Computed values

Within HSE06, InAs₂O₆ (R3c) is found to have a computed energy band gap of 3.61 eV.

Within r2SCAN+rVV10, DyScS₃ (Pnma) is found to have a volume per atom of 20.9 Å3/atom.

GdSn22TaO48 (Cmm2) was studied in r2SCAN (remark: the magnetic order is undecided), where its largest atomic magnetic moment equals 6.81 μB, its saturation magnetic polarisation Js equals 0.09 T and its min(E_non-FM) − EFM equals 0.0 meV per magnetic atom.

SrPdIn₂ (Cmcm) was studied in r2SCAN, where its B0 equals 52 GPa.

KNb₄Si₈N₁₆ (P6̄m2) was studied in r2SCAN, where its crystallographic density Dx equals 3.91 g/cm3, its decomposition energy ΔEd (compound minus competing phases) equals 59 meV/atom and its E_coh equals 6.04 eV atom⁻¹.

TiSnO4 (Cmmm) was studied in HSE06, where its computed Eg^dir equals 3.40 eV.

PbHg₁₀TcSe₄S₈ (P1) was studied in r2SCAN+rVV10, where its net magnetic moment μ equals 0.00 Bohr magnetons per atom.

Within r2SCAN+D4, TiNbTe₄ (P2₁/m) is found to have a heat of formation of -0.68 eV atom⁻¹.

The (0001) surface of TiPd3Cu2 (P-3m1) was studied in r2SCAN, where its work function Φ equals 4.49 eV.

Within r2SCAN, CoNbO₄ (I4₁md) is found to have a computed energy band gap of 1.36 eV.

Within r2SCAN, Nb₃Mo₇ (C2/m) is found to have a crystallographic density Dx of 9.71 g/cm3, a decomposition energy ΔEd (compound minus competing phases) of 6 meV/atom, an E_coh of 5.97 eV atom⁻¹ and a DOS at the Fermi level of 0.47 per eV per atom.

Ag₃In (P6₃/mmc) was studied in r2SCAN, where its volume per atom equals 18.3 Å3/atom. In experiments on Ag3In (Pm-3m), the volume is 17.79 Å³/atom (diffraction).

Within RPBE, the CrNb₅O₆ (001) surface (P4/mmm) is found to have a ΔE_N (RPBE) of -1.68 eV.

Within r2SCAN, the HfTi₄N₅ (011̄2) surface (R3̄m) is found to have a surface energy of 1.89 J m⁻².

lithium aluminum ditelluride (P4̄m2) was studied in r2SCAN+rVV10, where its volume per atom equals 29.3 Å3/atom.

Mg3Pt17Ga4 (I4/mmm) was studied in r2SCAN, where its shear modulus equals 74 GPa and its tensile modulus equals 199 GPa.

KCa15Sb8 (P4mm) was studied in r2SCAN+rVV10, where its largest atomic magnetic moment equals 0.09 μB, its saturation magnetic polarisation Js equals 0.02 T, its absolute spin polarisation at the Fermi level equals 97 % and its min(E_non-FM) − EFM equals 32 meV per magnetic atom.

The (211) surface of ε-Cu3Sn (Pmmn) was studied in r2SCAN, where its surface energy equals 1.07 J m⁻².

CuTaO₄ (Imma) was studied in r2SCAN+U+rVV10, where its largest atomic magnetic moment equals 1.05 μB, its saturation magnetic polarisation Js equals 0.38 T and its min(E_non-FM) − EFM equals 7 meV per magnetic atom.

Within r2SCAN, Cs₂B₃C₁₃ (Pmm2) is found to have a net magnetic moment μ of 0.00 Bohr magnetons per atom.

Within r2SCAN, Mn₂ThU₇N₁₆ (P4mm) is found to have a net magnetic moment μ of 0.00 Bohr magnetons per atom.

SrLaAlGeO₆ (P4/nmm) was studied in r2SCAN, where its crystallographic density Dx equals 6.38 g/cm3 and its E_coh equals 6.08 eV atom⁻¹.

Within r2SCAN, CaPd₂Ga₂ (Fddd) is found to have a shear modulus of 22 GPa and a tensile modulus of 60 GPa.

Within r2SCAN+rVV10, Hg₃Te₂F₂ (I2₁3) is found to have a volume per atom of 25.3 Å3/atom.